Simulation summary

Calculations on Pb2Si4C3Ge3 (space group P3m1, No. 156) (at the lattice parameters of Sn2Si4C3Ge3) with GGA-PBE yield a computed band gap Eg of 0.00 eV.
With HSE06@PBE, we obtain for Ba2SI2 (space group Ibam, No. 72) (-3% [010] uniaxial strain) a computed band gap Eg of 3.83 eV.
Calculations on ordered Ge1.5Si1.5N4 (space group Pm, No. 6) (-2% [001] uniaxial strain) with PBE0@PBE yield a computed band gap Eg of 5.62 eV.
Calculations on TlO4Cl (space group F-43m) (+2.25% biaxial strain in the (110) plane) with HSE06@PBE yield a computed band gap Eg of 6.15 eV.
With HSE06@PBE, we obtain for ordered Mg0.5Zn0.5O (space group Pmn2_1, No. 31) (+1.6% biaxial strain parallel to (001)) a computed band gap Eg of 3.52 eV. When Mg0.5Zn0.5O (alloy) is measured, the band gap is 4.5 eV (film).
With GGA-PBEsol, we obtain for HfNbN2 (space group Cm) (+1% biaxial strain in the (001) plane) a computed band gap Eg of 0.00 eV.
With GGA-PBE, we obtain for MoCaSe2Cl (space group I-4m2, No. 119) a computed band gap Eg of 0.00 eV.
Calculations on Pb2SnTiO6 (space group P4mm) (started as P4mm) with DFT-LDA yield a computed band gap Eg of 2.38 eV.
Calculations on Ge2HfSnO6 (space group I4mm, No. 107) (P = 6 GPa) with r²SCAN yield a computed band gap Eg of 1.84 eV.
Calculations on ordered AlAs0.5Sb0.5 (space group R3m, No. 160) (+0.8% biaxial strain parallel to (10-10)) with PBEsol+D3 yield a computed band gap Eg of 0.34 eV.
Calculations on Ba4BiAs (space group Cmcm) (+2.25% biaxial strain in the (100) plane, other dimensions held) with GGA-PBE yield a computed band gap Eg of 0.00 eV.
Calculations on zirconium monosulfide (space group P4/nmm, No. 129) (-1% biaxial strain parallel to (100)) with DFT-LDA yield a computed band gap Eg of 0.00 eV. When unstrained ZrS (NaCl type, Fm-3m) is measured, the band gap is 0 eV (a metal, no gap).
With HSE06@PBE, we obtain for ordered Ga0.5Al0.5N (space group P3m1, No. 156) (+1.5% biaxial strain parallel to (0001)) a computed band gap Eg of 3.80 eV.
With revPBE+D3(BJ), we obtain for BiSbS3 (space group R3m, No. 160) a computed band gap Eg of 0.44 eV.
Calculations on fergusonite lutetium tantalate (space group C2/c, No. 15) with r²SCAN yield a computed band gap Eg of 4.55 eV.
Calculations on TaNSe (space group P2_1/c, No. 14) (+0.8% [010] uniaxial strain) with GGA-PBEsol yield a computed band gap Eg of 0.00 eV.
With GGA-PBE, we obtain for Ga3AlN4 (space group P-43m) (-1% uniaxial strain along [111]) a computed band gap Eg of 2.15 eV. When Al0.25Ga0.75N (alloy, amorphous) is measured, the optical gap is 4.1 eV (film, from transmission cutoff near 300 nm, UV-visible transmission).
Calculations on cubic lead hafnate with GGA-PBE yield a computed band gap Eg of 2.41 eV. In the lab, PbHfO3 (perovskite, Pbam) shows a band gap of 3.4 eV (optical measurement).
Calculations on rock-salt sodium iodide (P = 3 GPa) with DFT-LDA yield a computed band gap Eg of 4.00 eV. As measured, NaI (rock salt, Fm-3m) at ambient pressure has a band gap of 5.9 eV (mostly low-temperature values).
Calculations on AlMg14Sb (space group P-6m2, No. 187) with GGA-PBE yield a computed band gap Eg of 0.00 eV.
With HSE06@PBE, we obtain for ordered InSe0.5S0.5 (space group P-6m2, No. 187) a computed band gap Eg of 1.09 eV.
With PBEsol+D3(BJ), we obtain for carbon dioxide (space group Fd-3m, No. 227) a computed band gap Eg of 3.98 eV.
With GGA-PBE, we obtain for TiCrS4 (space group Cmmm, No. 65) a computed band gap Eg of 0.00 eV.
With HSE06@PBE, we obtain for α-quartz germanium dioxide (space group P3_221, No. 154) (+2% biaxial strain parallel to (0001)) a computed band gap Eg of 5.23 eV. In the lab, unstrained GeO2 (hexagonal, quartz type, P3121) shows a band gap of 6.6 eV.
With HSE06@PBE, we obtain for GaIn2P3 (space group P3m1, No. 156) (+1% biaxial strain parallel to (0001)) a computed band gap Eg of 1.02 eV.
With HSE, we obtain for SnSi5Ge6 (space group P3m1, No. 156) (+3% biaxial strain parallel to (0001)) a computed band gap Eg of 0.00 eV.
Calculations on scandium tantalate (space group P-4m2, No. 115) (P = 3 GPa) with DFT-LDA yield a computed band gap Eg of 2.44 eV.
Calculations on α-quartz SiO2 (space group P3221) (+0.5% biaxial strain in the (0001) plane) with HSE06@PBE yield a computed band gap Eg of 7.66 eV. Measurements on unstrained SiO2 (quartz, P3121) find a band gap of 9.0 eV (approximate).
Calculations on fcc cobalt (FM) with GGA-PBE yield a computed band gap Eg of 0.00 eV. Measurements on Co (A1, Fm-3m) find a band gap of 0 eV (metallic, no gap).
Calculations on NbLaPb2O6 (space group Pmm2, No. 25) (-1% [001] uniaxial strain) with GGA-PBE yield a computed band gap Eg of 1.98 eV.
With PBE0@PBE, we obtain for Bi3SbTe6 (space group R-3m, No. 166) a computed band gap Eg of 0.93 eV.
With GGA-PBE, we obtain for W2Ta2C3N (space group Fmm2, No. 42) (-3% biaxial strain parallel to (001)) a computed band gap Eg of 0.00 eV.